First-principles data

1. monoclinic In₂GaAlO₆ [Cm]: MACE-MPA-0 (machine-learned potential) bulk modulus K 101 GPa
2. hexagonal Ti₃TaNb₂C₆ [P-6m2]: PBEsol density 7.078 g/cm³, average nearest-neighbor distance 2.183 Å, a-axis length 5.024 Å, cell parameter along the c axis 6.252 Å, mean first-shell distance ⟨R⟩ for the Ti site 2.310 Å
3. Mg2Cd3Te5 [R3m], +2% uniaxial strain along [0001]: PET-MAD-S 1.6 (machine-learned potential) mean atomic volume 34.9 Å³ per atom
4. AlHf2VO8 [I-4], +3.6% biaxial strain in the (001) plane, other dimensions held: PET-OMat-S (machine-learned potential) energy relative to the unstrained structure 42.89 meV per atom, mean in-plane stress σ_∥ (positive = tensile) 16.77 GPa
5. hexagonal AuCuSn₂ [P-6m2], +1.6% (0001) biaxial strain, out-of-plane dimension fixed: RPBE calculated energy band gap 0.00 eV
6. 3R-WS2 [R3m]: PBE+D3(BJ) a-axis length 3.157 Å, cell parameter along the c axis 18.11 Å, density 7.904 g/cm³, average nearest-neighbor distance 2.407 Å; vs lab value: a = 3.158, c = 18.49 Å (3R), density = 7.73 g/cm³ (3R)
7. monoclinic Cu₇Al [P2/m]: PBE a-axis length 4.446 Å, unit-cell parameter b 2.627 Å, cell parameter along the c axis 8.600 Å, density 7.943 g/cm³, average nearest-neighbor distance 2.574 Å, β (conventional cell) 100.9 °
8. PbGeSSe [Pm]: LDA (remark: doubtful: the gap is so narrow that the bands may be inverted) average electron effective mass 0.17 mₑ
9. tetragonal InGaSe₂ [P4/mmm]: r²SCAN density 6.181 g/cm³, average nearest-neighbor distance 2.837 Å, a-axis length 4.027 Å, cell parameter along the c axis 5.674 Å, ⟨d_NN⟩ (Se site, 6-fold coordination) 2.844 Å
10. cubic platinum monogermanide [F-43m]: r²SCAN density of states within about 0.2 eV of the Fermi energy 0.408 states/eV per atom, average band velocity magnitude at E_F 9.883 10⁵ m/s
11. monoclinic Ni₃Fe [C2/m]: LAK calculated energy band gap 0.00 eV
12. hexagonal manganese monoselenide [P6₃/mmc], lattice fixed to that of NiSe: LDA density of states within about 0.2 eV of the Fermi energy 1.239 states/eV per atom, average band velocity magnitude at E_F 2.197 10⁵ m/s, spin polarization near E_F -31.53 %, largest single-site spin moment (m_max) 1.699 μ_B
13. tetragonal ScAlN₂ [P4/mmm], (100) biaxial strain, ε = +1.5%: HSE06 calculated energy band gap 1.82 eV
14. TaNb2Ru9 [P-3m1], -2.4% biaxial strain in the (10-10) plane: LDA calculated energy band gap 0.00 eV
15. monoclinic GeSi₅ [C2/m], -0.5% strain applied along the [001] axis: PBEsol energy relative to the unstrained structure 0.314 meV per atom, uniaxial stress (tension positive) -0.969 GPa
16. rhombohedral Be₃ZnS₂Se₂ [R3m]: PBE calculated E_g (direct) 3.109 eV
17. tetragonal Mn₃Fe₃Ni₄ [P4/mmm], +2.4% strain applied along the [110] axis: MEAM (force field) energy relative to the unstrained structure 1.679 meV per atom, uniaxial stress (tension positive) 1.992 GPa
18. monoclinic Ge₅Si₇ [Cm], (001) biaxial strain, ε = +1%: MACE-MPA-0 (machine-learned potential) mean atomic volume 21.7 Å³ per atom
19. cubic zinc monosulfide: RPBE ε_∞ (isotropic average) 5.763, directionally averaged long-wavelength refractive index 2.401, optical anisotropy Δn (n_e − n_o) 0.000; vs lab value: electronic permittivity = 5.14 (zincblende), refractive index = 2.25 (zincblende, at 10600 nm); ZnS (wurtzite, P63mc): size of the birefringence = 0.004 (single crystal, at 1400 nm)
20. tetragonal LiCuCl₂ [P4/mmm]: PBEsol average electron effective mass 0.29 mₑ
21. cubic tungsten silicide [Fm-3m]: PBEsol (remark: doubtful: it includes the strain energy of another functional's geometry) total-energy difference E − E_P6422 853.6 meV per atom
22. trigonal Ga₂AlPAs₂ [P3m1], (11-20) biaxial strain, ε = +1.5%: GW (G0W0@PBE) calculated energy band gap 1.29 eV
23. WMoSe4 [Pmma]: PBE+D3(BJ) calculated E_g (direct) 1.052 eV; vs lab value: WMoSe4 (alloy, P63/mmc): smallest direct gap = 1.56 eV (optical absorption at room temperature)
24. monoclinic Ta₃NbN₄O₄ [Cm], +3% (001) biaxial strain, out-of-plane dimension fixed: PBEsol (remark: doubtful) harmonic average of the effective mass of holes over crystal directions 2.083 mₑ